{"compound": "L12-ordered CoPt3", "system": "spins parallel", "method": "MS0", "cell volume per atom [Å3/atom]": 13.9, "experiment": "CoPt3 (Pm-3m): volume 14.06 Å³/atom (diffraction)"}
{"compound": "ZrTi3B2", "space_group": "P-1", "system": "-0.75% biaxial strain in the (100) plane", "method": "hybrid DFT (HSE06)", "cell volume per atom [Å3/atom]": 13.7}
{"compound": "GaAl3P2Sb2", "space_group": "Cm", "method": "DFT-PBEsol", "cell volume per atom [Å3/atom]": 24.4}
{"compound": "CsCl-type strontium telluride", "space_group": "Pm-3m", "system": "at 3 GPa", "method": "DFT (r2SCAN)", "cell volume per atom [Å3/atom]": 31.8}
{"compound": "Li2YScS4", "space_group": "P2/m", "method": "DFT (r2SCAN)", "cell volume per atom [Å3/atom]": 19.2}
{"compound": "Ni2In", "space_group": "Pnma", "method": "PET-OMat-S (machine-learned potential)", "cell volume per atom [Å3/atom]": 13.9, "experiment": "Ni2In (P63/mmc): volume 13.56 Å³/atom (diffraction)"}
{"compound": "Sn2Nb2O7", "space_group": "C2/m", "method": "DFT (r2SCAN)", "cell volume per atom [Å3/atom]": 14.3}
{"compound": "Zr2N2O", "space_group": "C2/m", "method": "DFT (r2SCAN)", "cell volume per atom [Å3/atom]": 12.2}
{"compound": "Nb2Co4Al3", "space_group": "P-3m1", "method": "DFT (LDA)", "remark": "doubtful", "cell volume per atom [Å3/atom]": 12.7}
{"compound": "MnCu4Cd5", "space_group": "P4/mmm", "method": "DFT (LDA)", "cell volume per atom [Å3/atom]": 14.9}
{"compound": "Mo3S2Te4", "space_group": "P3m1", "method": "DFT (LDA)", "cell volume per atom [Å3/atom]": 22.0}
{"compound": "RhNiCu2Al4", "space_group": "Imm2", "method": "DFT (r2SCAN)", "cell volume per atom [Å3/atom]": 12.7}
{"compound": "Pb2HfTiO6", "space_group": "P4/mmm", "method": "rSCAN", "cell volume per atom [Å3/atom]": 13.0}
{"compound": "C3H12AlN", "space_group": "R3m", "system": "+1.2% biaxial strain in the (11-20) plane", "method": "HSE06+D3", "cell volume per atom [Å3/atom]": 9.5}
{"compound": "Nb3Au2", "space_group": "I4/mmm", "system": "+3% uniaxial strain along [001]", "method": "OFR2", "cell volume per atom [Å3/atom]": 17.5, "experiment": "unstrained Nb3Au2 (I4/mmm): volume 17.34 Å³/atom (diffraction)"}
{"compound": "Ga4Al3In3P4Sb6", "space_group": "Cm", "system": "at 6 GPa", "method": "DFT-PBEsol", "cell volume per atom [Å3/atom]": 24.6}
{"compound": "BaLa2CdS5", "space_group": "I4/mcm", "method": "DFT (r2SCAN)", "cell volume per atom [Å3/atom]": 25.7}
{"compound": "Hf2Nb2WC5", "space_group": "R3m", "system": "at 6 GPa", "method": "MACE-MPA-0 (machine-learned potential)", "cell volume per atom [Å3/atom]": 11.4}
{"compound": "Ir3Si2", "space_group": "P-3m1", "system": "+1% biaxial strain in the (0001) plane", "method": "DFT (LDA)", "cell volume per atom [Å3/atom]": 14.0}
{"compound": "LiHf2Cl6", "space_group": "P-31m", "system": "at 2 GPa", "method": "AM05", "cell volume per atom [Å3/atom]": 20.5}
{"compound": "Pb4SnSeTe4", "space_group": "I4/mmm", "method": "DFT (r2SCAN)", "cell volume per atom [Å3/atom]": 33.5}
{"compound": "Y3ZrO", "space_group": "Pm-3m", "method": "SevenNet-l3i5 (machine-learned potential)", "cell volume per atom [Å3/atom]": 22.2}
{"compound": "Ga2AlP3", "space_group": "Cm", "system": "at 1 GPa", "method": "DFT (r2SCAN)", "cell volume per atom [Å3/atom]": 20.1}
{"compound": "CsAgBr2I", "space_group": "I4/mmm", "method": "PET-OMAD-S (machine-learned potential)", "cell volume per atom [Å3/atom]": 33.0}
{"compound": "Ag2Si3", "space_group": "P-3m1", "method": "AM05", "cell volume per atom [Å3/atom]": 17.7}
{"compound": "MgMn4S3Se2", "space_group": "R3m", "method": "DFT (r2SCAN)", "remark": "not the ground state", "cell volume per atom [Å3/atom]": 23.8}
{"compound": "Pb2CdZnSe4", "space_group": "Pmmm", "method": "MACE-MPA-0 (machine-learned potential)", "cell volume per atom [Å3/atom]": 25.9}
{"compound": "Ca3YPt4", "space_group": "I4/mmm", "system": "-1.5% uniaxial strain along [001]", "method": "DFT-PBEsol", "cell volume per atom [Å3/atom]": 20.2}
{"compound": "HfTe5", "space_group": "Cmcm", "method": "r2SCAN+D3(BJ)", "cell volume per atom [Å3/atom]": 33.5, "experiment": "volume 32.95 Å³/atom (diffraction)"}
{"compound": "P2O5", "space_group": "P63/mmc", "method": "HSE06+D3", "cell volume per atom [Å3/atom]": 14.9, "experiment": "P2O5 (Pnma): volume 11.50 Å³/atom (233 K, diffraction)"}
{"compound": "WPt5", "space_group": "P4/mmm", "method": "DFT (r2SCAN)", "cell volume per atom [Å3/atom]": 15.4}
{"compound": "tantalum", "space_group": "Pm-3n", "method": "OFR2", "cell volume per atom [Å3/atom]": 18.2, "experiment": "Ta (P-421m): volume 18.41 Å³/atom (diffraction)"}